Computed values

1. Pt2Al3Ge in Pnma: r2SCAN E_f -0.83 eV atom⁻¹
2. AlAsO4 in I4_1md, no. 109: HSE06 E_f -2.02 eV atom⁻¹; vs experimental value: AlAsO4 (P3121): formation enthalpy = -1431.1 kJ/mol, or -2.4721 eV/atom (298.15 K)
3. TlBiS4 in P4/mcc, no spin: r²SCAN+rVV10 E_f -0.27 eV atom⁻¹
4. Rb2CuAl3Te6 in C2/c, no. 15: r²SCANh E_f -0.85 eV atom⁻¹
5. GaAl3N4 in I-42m, no. 121: HSE06 E_f -1.25 eV atom⁻¹
6. CaVO3 in P2_1/c, no. 14: r²SCAN+U E_f -2.95 eV atom⁻¹
7. LiSr4Mg7ON7 in P3m1, no. 156: r2SCAN E_f -1.02 eV atom⁻¹
8. RbZrF5 in P-1, no. 2: PBE0 E_f -3.71 eV atom⁻¹
9. Sr3ScRhO6 in R-3c, no. 167: r2SCAN E_f -2.85 eV atom⁻¹
10. YAgTe2 in P-42_1m, no. 113: r²SCAN+rVV10 E_f -1.08 eV atom⁻¹
11. zinc-blende ScP: HSE06+D3 E_f -1.06 eV atom⁻¹; vs experimental value: ScP (Fm-3m): formation enthalpy = -343 kJ/mol (298 K, Knudsen effusion at 1767-2209 K)
12. LaIn14As in P4/mmm, no. 123: r²SCAN+rVV10 E_f -0.21 eV atom⁻¹
13. Ba4ZnGaN4 in I4_1/amd, no. 141: r²SCAN+rVV10 E_f -0.65 eV atom⁻¹
14. La3Cu2O6 in I4/mmm, no. 139: r2SCAN E_f -2.72 eV atom⁻¹
15. ZnHfTaN3 in R3m, no. 160: r²SCAN+rVV10 E_f -1.25 eV atom⁻¹
16. Lu6Th2V5Re3B32 in Pm: r2SCAN E_f -0.73 eV atom⁻¹